DFT results

formula	space group	system	expt.	method	mean atomic volume [A^3/atom]
RhPdAs	F$\bar{4}$3m	-	-	AM05	15.7
Mg$_2$Hg$_2$ZnS$_5$	R3m	-	-	PBEsol	23.0
Al3NPAs	P3m1	-	-	HSE12	17.4
A15 Mo$_3$Sn	Pm$\bar{3}$n	-	-	HISS	16.1
Ti$_3$MoAl$_2$	P4/mmm	-	-	PBEsol	15.7
MoW3Se12	R-3	-	-	r2SCAN	22.3
La$_6$CoO$_{12}$	R$\bar{3}$	-	-	r2SCAN	15.6
La$_2$CdCu	P4/mmm	-	-	LDA	25.4
NaHf$_2$N$_3$	P$\bar{3}$m1	-0.5% biaxial strain parallel to (0001)	-	BLYP	13.0
CdHgO$_2$	P6$_3$/mmc	-	CdHgO2 (C2/m): volume 15.04 Å³/atom (diffraction)	MACE-MPA-0 (machine-learned potential)	17.3
NaCN	Pnma	-	-	r2SCAN	26.4
beta-gallium(III) nitride	-	uniaxial strain ε = +1.5% along [111]	unstrained GaN (P63mc): volume 11.52 Å³/atom (diffraction)	Stillinger-Weber (force field)	11.6
NaCaLaH$_6$	P3	-	-	vdW-DF	13.2
Li$_3$AlP$_2$	Ibam	-	-	HSE06	16.2
Pd$_4$Zn$_3$Al	I4/mmm	-	-	HSE06	14.2
Ag3AsO4	P-43n	+3% biaxial strain in the (001) plane	unstrained Ag3AsO4 (P-43n): volume 14.31 Å³/atom (diffraction)	r2SCAN	14.7
CsErS$_2$	R$\bar{3}$m	-1.2% biaxial strain parallel to (0001)	-	PET-OMat-S (machine-learned potential)	28.3
MgSbTe$_2$Br	C2/m	-	-	PBEsol	30.6
LiCd$_2$InTe$_4$	I$\bar{4}$2m	-	-	HSE06	34.2
trilithium phosphate (Li$_3$PO$_4$)	I$\bar{4}$2m	-	Li3PO4 (Pnma): volume 9.89 Å³/atom (diffraction)	LDA	9.1
TiSiO4	I41md	-	-	HSE06	9.0
SrCaO2	P4/mmm	-	-	AM05	15.5
Sn$_2$GeSi$_5$	P3m1	-1.6% biaxial strain parallel to (0001)	-	TPSS	23.6
Be$_2$CdZn$_2$S$_5$	R3m	-	-	mBEEF	18.7
Ta$_5$Cr	C2/m	uniaxial strain ε = -2% along [001]	-	PBEsol	16.5
RuPdNi$_2$Si$_2$	P4mm	-	-	WC	12.3
CuIn2PS2	I-4m2	-	-	PET-OMat-S (machine-learned potential)	23.2
Mg$_6$La$_4$AgAu	Fmm2	-	-	AM05	25.9
Ga2AlP2As	I-4m2	at 2 GPa	-	GFN1-xTB (tight binding)	21.8
Mg$_3$BeSe$_4$	P$\bar{4}$3m	-	-	r2SCAN	23.7
PtAg2Au	P4/mmm	-	-	HSE06	16.8
Si$_4$GeSn$_3$	Cm	-	-	HSE06	25.5